{"compound": "HfZrSiGeTe8", "system": "isolated sheet", "method": "GGA-PBEsol", "electron affinity [eV]": 3.91}
{"compound": "rhombohedral Mg2ZrSiO6", "space_group": "R3", "system": "on the lattice of Mg2TiSiO6", "method": "r2SCAN+rVV10", "remark": "doubtful", "hole mass (harmonic mean over directions) [m_e]": 2.412}
{"compound": "orthorhombic TiVSi4", "space_group": "Amm2", "system": "+1.2% biaxial strain in the (010) plane", "method": "GGA-PBEsol", "calculated band gap [eV]": 0.00}
{"compound": "tetragonal Mg2ZrTiO6", "space_group": "P4/mmm", "system": "at 5 GPa", "method": "GGA-PBE", "lowest optical phonon at the zone centre (negative if imaginary) [cm⁻¹]": -314.7}
{"compound": "monoclinic W2Se3S", "space_group": "Cm", "method": "PBE+D3(BJ)", "remark": "doubtful", "electron effective mass [electron masses]": 0.49}
{"compound": "alpha-CsPbI3", "method": "GGA-PBE", "bulk modulus [GPa]": 15, "experiment": "CsPbI3 (Pnma): bulk modulus = 14 GPa (powder, synchrotron XRD in a diamond anvil cell)"}
{"compound": "PtBi2", "space_group": "P-3m1", "system": "started as C2/m", "method": "GGA-PBE", "volume [Å³ per atom]": 28.0, "experiment": "PtBi2 (Pa-3): volume = 25.08 Å³/atom (diffraction)"}
{"compound": "TaCu", "space_group": "P4/nmm", "method": "EAM (force field)", "remark": "doubtful: it relaxed to a cell whose proportions differ from the given one's by over 8%", "elastic constant C44 [GPa]": 70.45, "Poisson's ratio (Hill average)": 0.376}
{"compound": "cubic Re3MoO12", "space_group": "Im-3m", "method": "MACE-MPA-0 (machine-learned potential)", "remark": "without LO-TO splitting", "highest zone-center phonon [cm⁻¹]": 849}
{"compound": "trigonal ScInAl2O6", "space_group": "P-3m1", "system": "+2% uniaxial strain along [11-20]", "method": "GGA-PBEsol", "volume [Å³ per atom]": 10.7}
{"compound": "CdZnTe2", "space_group": "P-4m2", "method": "GGA-PBEsol", "volume [Å³ per atom]": 30.9}
{"compound": "hexagonal Mg4As2S", "space_group": "P-6m2", "method": "GW (G0W0 from PBE)", "calculated band gap [eV]": 1.30}